DFT results

monoclinic Al₂Ga₃InN₆ in Pm, -1% uniaxial deformation along [010]
functional: SevenNet-l3i5 (machine-learned potential)
volume: 12.0 Å3/atom

rhombohedral ordered GaP₀.₂₅As₀.₇₅ in R3m
functional: MACE-MPA-0 (machine-learned potential)
volume: 22.9 Å3/atom

CoAgAl in P3m1, +0.8% biaxial strain in the (0001) plane
functional: r2SCAN
volume: 14.5 Å3/atom

tetragonal ScInPI in P4mm, at a pressure of 4.5 GPa
functional: optB88-vdW
volume: 23.8 Å3/atom

NiAs2O6 in P-31m
functional: RPBE
volume: 10.6 Å3/atom

tetragonal Ge₂HfZrO₆ in P4/mmm
functional: MACE-MPA-0 (machine-learned potential)
volume: 14.1 Å3/atom

monoclinic WTeO₆ in P2₁/c
functional: PET-OMAD-S (machine-learned potential)
volume: 12.7 Å3/atom

B20 CoSi in P2₁3, -1.5% isotropic strain within the (001) plane
functional: PET-MAD-S 1.6 (machine-learned potential)
volume: 10.3 Å3/atom

orthorhombic HfSc₂SrO₆ in Imm2
functional: SevenNet-0 (machine-learned potential)
volume: 12.9 Å3/atom

triclinic ordered ZrBr₁.₅Cl₂.₅ in P1, +1% isotropic strain within the (001) plane
functional: PET-MAD-S 1.6+D3(BJ) (machine-learned potential)
volume: 29.8 Å3/atom

orthorhombic TaBiSr₂O₆ in Amm2, -2% isotropic strain within the (010) plane
functional: PBEsol
volume: 16.1 Å3/atom

cubic Ga₃Li in Pm3̄m
functional: r2SCAN
volume: 16.0 Å3/atom

monoclinic CrVTi₄C₄ in C2/m, -3.6% isotropic strain within the (001) plane
functional: LDA
volume: 10.1 Å3/atom

tetragonal Bi₂PbTe₄ in I4̄m2, at a pressure of 6 GPa
functional: GFN1-xTB (tight binding)
volume: 30.1 Å3/atom

fluorite-type MgF2 in Fm-3m, at 16 GPa
functional: PBE
volume: 9.2 Å3/atom
measured: MgF2 (P42/mnm) at ambient pressure: volume 10.73 Å³/atom (diffraction)

beta-Cu₂P₂O₇, at a pressure of 12 GPa
functional: SevenNet-l3i5 (machine-learned potential)
volume: 10.3 Å3/atom
measured: Cu2P2O7 (C2/m) at ambient pressure: volume 10.91 Å³/atom (diffraction)